DFT results

r2SCAN meta-GGA run on tetragonal K2NaSbO4 (#82) finished: calculated band gap E_g = 3.47 eV
rev-vdW-DF2 run on monoclinic ordered Hf0.5Zr0.5I2Cl (#5), (001) in-plane biaxial strain of +1% finished: calculated band gap E_g = 0.00 eV
HSE06 hybrid DFT run on tetragonal Sb2Te3 (#109), in the unit cell of In2Te3 finished: calculated band gap E_g = 0.39 eV [experimental value: unstrained Sb2Te3 (R-3m): band gap = 0.28 eV]
HSE06+D3(BJ) run on orthorhombic CTe2 (#64), pressure: 3 GPa finished: calculated band gap E_g = 0.00 eV
DD-PBE0 run on triclinic Al5GaN5As (#1), (001) in-plane biaxial strain of -2.4% finished: calculated band gap E_g = 2.25 eV
r²SCAN50 run on rhombohedral SnBi2ZrO6 (#146), applied [0001]–[1-100] shear of +1.5% finished: calculated band gap E_g = 5.06 eV
DFT-LDA run on tetragonal In5N3As2 (#139) finished: calculated band gap E_g = 0.00 eV
DFT (PBEsol) run on orthorhombic Ca3C (#67) finished: calculated band gap E_g = 0.00 eV
PBEsol+SOC run on orthorhombic UGa (#65), unrelaxed symmetry: Cmcm (remark: doubtful) finished: calculated band gap E_g = 0.00 eV
HSE06 hybrid DFT run on LaLu5Ru4Ni2 (I4/mmm) finished: calculated band gap E_g = 0.00 eV
HSE06 hybrid DFT run on tetragonal ScSbS (#129) finished: calculated band gap E_g = 0.00 eV
HSEsol run on HfTa (Pm-3m), -2.25% biaxial strain in the (001) plane, other dimensions held finished: calculated band gap E_g = 0.00 eV
DFT (PBEsol) run on hexagonal ZrPtAl (#189), uniaxial strain ε = -3% along [1-100] finished: calculated band gap E_g = 0.00 eV
DFT-LDA run on orthorhombic SnHg4SeTe4 (#44) (remark: doubtful: the gap is so narrow that the bands may be crossed or inverted) finished: calculated band gap E_g = 0.13 eV
B3PW91 run on HgB2C8N8 (P-3m1), at 1 GPa finished: calculated band gap E_g = 6.61 eV
PBEsol+U run on Zn2Hg2SSe3 (P3m1) finished: calculated band gap E_g = 0.00 eV